| compound | symmetry | system | theory | result | observed |
|---|---|---|---|---|---|
| AgInSi2O6 (1 1 0) | C2/c | - | r2SCAN | specific surface energy 0.98 J m-2 | - |
| La3B3N | P-1 | - | PBEsol | bulk elastic modulus 72 GPa | - |
| BaAg3Sb2 | C2/m | - | r2SCAN+rVV10 | formation energy -0.46 eV/atom | - |
| Na5TlCo2Hf2V6O24 | C2/c | - | r2SCAN+U | formation energy -2.46 eV/atom | - |
| LaVO4 | Cmce | - | HSE06 | theoretical smallest valence-to-conduction band separation at the same k-point 4.65 eV; theoretical fundamental gap including spin–orbit effects 4.65 eV | LaVO4 (P21/c): optical gap 3.4 eV (roughly, from a Tauc plot that assumes an indirect gap, at room temperature, by diffuse reflectance, on a polycrystal) |
| VSiO3 | C2/c | neutral Va(Si) | r2SCAN | change in net magnetic moment per vacancy 1.15 Bohr magnetons | - |
| TlAgCd2Se4 | I-42m | - | r2SCAN | total magnetic moment per atom 0.00 μB per atom | - |
| KLuO2 | R-3m | - | HSE06 | theoretical E_gap 5.55 eV | - |
| mullite-type Bi2Ga4O9 (2 0 1) | - | - | r2SCAN | specific surface energy 1.03 J m-2 | - |
| Ti5Os2O2 | I4/mmm | - | r2SCAN | modulus of rigidity 138 GPa; elastic modulus 345 GPa | - |
| ZrTiFeNiSb2 | P21/m | - | r2SCAN+rVV10 | formation energy -0.49 eV/atom | - |
| Ba3Zr2Se2S5 | P42/mnm | - | r2SCAN | theoretical density 4.56 g/cm^3; decomposition energy (negative if stable) 7 meV atom⁻¹; cohesive energy (E_coh) 5.27 eV/atom | - |
| GaAl4N5 (5 1 0) | Cmc21 | - | r2SCAN | specific surface energy 2.30 J m-2 | - |
| Hf5Si3B | P63/mcm | O(i) | r2SCAN | interstitial oxygen binding energy 2.65 eV; partial atomic volume of a single added O atom 7.7 Å^3; change in total magnetization of the cell upon insertion of one O atom 0.00 Bohr magnetons | - |
| Zn2VO4F | Pmn21 | - | r2SCAN+rVV10 | formation energy -2.11 eV/atom | - |
| HfV4O12 | P21 | - | HSE06 | formation energy -2.61 eV/atom | - |